Calculated properties

Task: estimate the PBEsol result for Ba3(BO3)2 (C2/c).
Answer: magnetization M 0.00 μ_B/atom

Q: What does r2SCAN give for orthorhombic VNbGdN4 (Cmc2_1)?
A: The ρ is 7.47 g/cm^3 and the atomisation energy per atom is 6.21 eV/atom.

Task: estimate the HSE06 result for orthorhombic Mg2AsN3 (Cmc2_1).
Answer: theoretical lowest direct bandgap 4.22 eV

Q: What does r2SCAN give for Sc3Fe4Ge4 (Immm)?
A: The mean atomic volume is 15.9 Å^3/atom.

Task: estimate the r2SCAN result for trigonal Fe5Pb2O9 (P-3m1).
Answer: magnetization M 0.00 μ_B/atom

Task: estimate the r2SCAN result for tetragonal Os3RuTi2Ge2 (P4/nmm).
Answer: ρ 13.53 g/cm^3, decomposition energy ΔEd (compound minus competing phases) 0 meV/atom, atomisation energy per atom 6.49 eV/atom and DOS at the Fermi level 0.01 per eV per atom

Q: What does r²SCAN+rVV10 give for trigonal Y2CI (P-3m1)?
A: The maximum local magnetic moment is 0.02 μ_B, the μ_0M_s is 0.02 T and the absolute spin polarisation at the Fermi level is 7 %.

Q: What does r2SCAN give for hexagonal Bi2Ag3NaO6 (P6_322)?
A: The magnetization M is 0.00 μ_B/atom.

Task: estimate the r²SCAN+rVV10 result for orthorhombic Cu3LiSe3 (Pmmn).
Answer: ΔHf -0.40 eV/atom

Task: estimate the r²SCANh result for tetragonal MnRb2Cl5 (P4/mmm).
Answer: mean atomic volume 30.5 Å^3/atom

Q: What does r²SCAN+U, with Eu²⁺ and U = 5 eV give for PbEu3S4 (Cmmm)?
A: The r2SCAN+U energy of the lowest unoccupied 4f state is 10.5 eV and the position of the highest occupied 4f level (r2SCAN+U) is 0.4 eV.

Q: What does r2SCAN give for CuFeSeS (C222)?
A: The magnetization M is 0.00 μ_B/atom.

Task: estimate the HSE06 result for triclinic V2Ag6O7 (P1).
Answer: theoretical lowest direct bandgap 1.39 eV

Task: estimate the PBE result for orthorhombic germanium(II) sulfide.
Answer: mean atomic volume 22.0 Å^3/atom
When it is measured, the volume is 20.48 Å³/atom (diffraction).

Q: What does r2SCAN give for rocksalt cadmium(II) sulfide?
A: The ρ is 5.92 g/cm^3, the decomposition energy ΔEd (compound minus competing phases) is 80 meV/atom and the atomisation energy per atom is 2.74 eV/atom.
Experiment gives CdS (hexagonal, P63mc) a density of 4.82 g/cm³ (298 K). Experiment gives CdS (phase not stated) a cohesive energy of 132 kcal/mol (four-coordinate structure).

Task: estimate the r²SCAN+rVV10 result for BaBiTeS2 (P21/m).
Answer: magnetization M 0.00 μ_B/atom

Q: What does r2SCAN give for AuCu3-type Pd3Lu?
A: The ρ is 12.36 g/cm^3, the atomisation energy per atom is 5.08 eV/atom and the DOS at the Fermi level is 0.50 per eV per atom.

Q: What does PBE give for otavite (cadmium(II) carbonate) (R-3c)?
A: The ρ is 4.77 g/cm^3, the decomposition energy ΔEd (compound minus competing phases) is -137 meV/atom and the atomisation energy per atom is 4.95 eV/atom.
Experiment gives it a density of 5.0265 g/cm³ (otavite, X-ray).

Task: estimate the r2SCAN result for hexagonal tin(II) sulfide (P6_3mc).
Answer: ΔHf -0.37 eV/atom
As measured, SnS (Pnma) has a formation enthalpy of -100 kJ/mol (298 K).

Task: estimate the r2SCAN result for tetragonal BiSc2 (I4/mmm).
Answer: shear modulus of elasticity 26 GPa and modulus of elasticity in tension 70 GPa

Q: What does r2SCAN give for Sb2O5 (C2/c)?
A: The r2SCAN electronic dielectric constant is 4.44.

Q: What does PBE give for tetragonal BeZnCl4 (I-4)?
A: The mean atomic volume is 25.4 Å^3/atom.

Task: estimate the r2SCAN result for orthorhombic ThZn2Se4 (Cccm).
Answer: mean atomic volume 24.1 Å^3/atom

Task: estimate the r2SCAN result for orthorhombic AlFeU (Cmcm).
Answer: maximum local magnetic moment 2.36 μ_B, μ_0M_s 0.08 T and absolute spin polarisation at the Fermi level 58 %